Computed values

r2SCAN predicts that MoCo4Al5 (P4/mmm) (-2.4% biaxial strain in the (001) plane) has an a-axis lattice constant of 2.752 angstrom, a unit cell dimension c of 15.70 angstrom, a calculated density of 6.516 g cm⁻³, an average nearest-neighbor distance of 2.461 angstrom, a smallest first-neighbour distance of cobalt of 2.423 angstrom and a longest Co bond length in the first coordination shell of 2.433 angstrom.
PBEsol predicts that BaGdS2 (R-3m) has an E<sub>f</sub> of -2.15 eV atom⁻¹.
LDA gives Cu<sub>2</sub>PbSeTe<sub>2</sub> (Cmc2<sub>1</sub>) a density of states within about 0.4 eV of the Fermi energy of 0.670 states/eV per atom.
r²SCAN+rVV10 gives Al<sub>4</sub>CoCu<sub>2</sub> (P4/mmm) a density of states within about 0.2 eV of the Fermi energy of 0.394 states/eV per atom.
HSE06 gives titanite-type CaGe<sub>2</sub>O<sub>5</sub> (C2/c) (-2.4% biaxial strain parallel to (100)) a calculated direct band gap of 5.121 eV.
r2SCAN predicts that GeMn<sub>5</sub> (R32) (remark: not the ground state; doubtful) has an E<sub>f</sub> of 0.01 eV atom⁻¹.
PET-MAD-S 1.6 (machine-learned potential) predicts that GeNaP (P6<sub>3</sub>mc) has an E<sub>f</sub> of -0.37 eV atom⁻¹.
PET-OMat-S (machine-learned potential) predicts that Al<sub>2</sub>BCCo<sub>6</sub> (R-3m) has an elastic modulus C<sub>44</sub> of 148.2 GPa, a ν<sub>H</sub> of 0.266, a v<sub>L</sub> (polycrystal) of 7.352 km/s, a transverse elastic wave velocity in the polycrystal of 4.149 km/s and a Debye temperature from elastic constants of 628.2 K.
Measurements on NTi (Fm-3m) find a volume of 9.51 Å³/atom (diffraction). LDA gives NTi a V/N of 9.1 Å^3/atom.
When unstrained SrHfO3 (cubic perovskite, Pm-3m) is measured, the band gap is 6.1 eV. HSE06 predicts that SrHfO3 (Cmcm) (-2% uniaxial strain along [100]) has a calculated energy gap of 4.91 eV.
PBEsol+SOC predicts that La<sub>4</sub>P<sub>2</sub>SeV (P2/m) (remark: not the ground state) has a density of states within about 0.2 eV of the Fermi energy of 0.605 states/eV per atom, a maximum atom-resolved spin moment of 2.858 Bohr magnetons and a largest orbital moment magnitude on any atom of 0.040 Bohr magnetons.
r2SCAN gives AgCuPbY (F-43m) a K<sub>0</sub> of 77 GPa.